Calculated properties

We ran DFT (PBEsol) on TaNbN (Cm, no. 8) (+1.6% biaxial strain parallel to (001)) and found that its lattice parameter a is 5.345 Å, its unit-cell edge length b is 9.260 Å, its cell length c is 4.867 Å, its density is 11.91 g/cm³, its average nearest-neighbor distance is 2.151 Å and its shortest center-to-vertex distance in the Ta coordination polyhedron is 2.142 Å.
When Sc2Bi2AsCl (P3m1, no. 156) is calculated with LDA+SOC, the DOS within ~0.4 eV of E_F is 0.737 states/eV per atom.
When Ga2S2Te (I4/mmm, no. 139) (in the unit cell of In2S2Te) is calculated with rSCAN, the DOS within ~0.2 eV of E_F is 0.907 states/eV per atom.
We ran PBE+D3(BJ) on 3R-MoS2 ((0001) plane strained biaxially by +2.25%, remaining dimensions unchanged) and found that its average nearest-neighbor distance is 2.416 Å, its shortest center-to-vertex distance in the S coordination polyhedron is 2.416 Å and its longest center-to-vertex distance in the S coordination polyhedron is 2.417 Å.
When α-CsPbI3 (Pm-3m, no. 221) is calculated with DFT (r2SCAN), the Poisson's ratio (Hill) is 0.297, the longitudinal sound speed in the polycrystalline material is 2.418 km s⁻¹, the transverse sound velocity v_t of the polycrystalline aggregate is 1.298 km s⁻¹ and the elastic-constant Debye temperature T_D is 116.3 K.
We ran optB88-vdW on ordered Zr0.25Ti0.75O2 (P-4m2, no. 115) and found that its CBM effective mass is 0.70 m0.
In the lab, AgAlTe2 (I-42d) shows a volume of 29.31 Å³/atom (diffraction). We ran DFT (PBE) on AgAlTe2 (R-3m, no. 166) and found that its V/N is 25.0 A^3/atom.
When ordered In0.5Al0.5Sb (P3m1, no. 156) ((0001) plane strained biaxially by -1.5%, remaining dimensions unchanged) is calculated with DFT (PBEsol), the directionally averaged hole effective mass (harmonic mean) is 0.105 m0, the energy relative to the unstrained structure is 6.290 meV atom⁻¹ and the mean in-plane normal stress in the tension-positive convention is -1.916 GPa.
When unstrained In (I4/mmm) is measured, the band gap is 0 eV (a metal, no gap). We ran DFT (LDA) on In (I-43d, no. 220) (-2% biaxial strain parallel to (001)) and found that its theoretical band-gap energy is 0.00 eV.
We ran DFT (PBE) on Al4ZrC4 (P-3m1, no. 164) (+1% uniaxial deformation along [1-100]) and found that its DOS within ~0.4 eV of E_F is 0.121 states/eV per atom, its energy relative to the unstrained structure is 1.049 meV atom⁻¹ and its tension-positive uniaxial stress is 2.900 GPa.
When Na2TaNbO6 (R3, no. 146) is calculated with DFT (PBEsol) (remark: doubtful: it includes the strain energy of another functional's geometry), the heat of formation is -2.72 eV/atom.
When FeNi2O4 (Fd-3m, no. 227) is calculated with DFT (PBEsol) (remark: doubtful), the DOS within ~0.4 eV of E_F is 0.763 states/eV per atom.
We ran DFT (PBEsol) on rocksalt ScS (+3% biaxial strain parallel to (111)) and found that its DOS within ~0.2 eV of E_F is 0.505 states/eV per atom, its ⟨v_F⟩ is 7.309 10⁵ m/s, its energy relative to the unstrained structure is 13.37 meV atom⁻¹ and its mean in-plane normal stress in the tension-positive convention is 4.328 GPa.
As measured, Co (Im-3m) has an ordered moment of 1.7 μB (film, for Co). When bcc Co is calculated with DFT (PBE), the DOS within ~0.2 eV of E_F is 1.489 states/eV per atom, the ⟨v_F⟩ is 3.238 10⁵ m/s, the spin polarization near the Fermi level is -80.54 % and the highest spin moment of any atom is 1.882 μ_B.
When AgHgI2 (P3m1, no. 156) is calculated with PET-OMAD-S (machine-learned potential), the V/N is 38.4 A^3/atom.
In the lab, InSe (P63/mmc) shows a = 4, c = 16.62 Å (β, exfoliated flakes, X-ray diffraction) and a density of 5.55 g/cm³ (hexagonal). We ran PBE+D3(BJ) on β-InSe (P6_3/mmc, no. 194) and found that its lattice parameter a is 4.020 Å, its cell length c is 16.71 Å, its density is 5.504 g/cm³, its average nearest-neighbor distance is 2.655 Å and its smallest separation between any indium atom and another atom is 2.655 Å.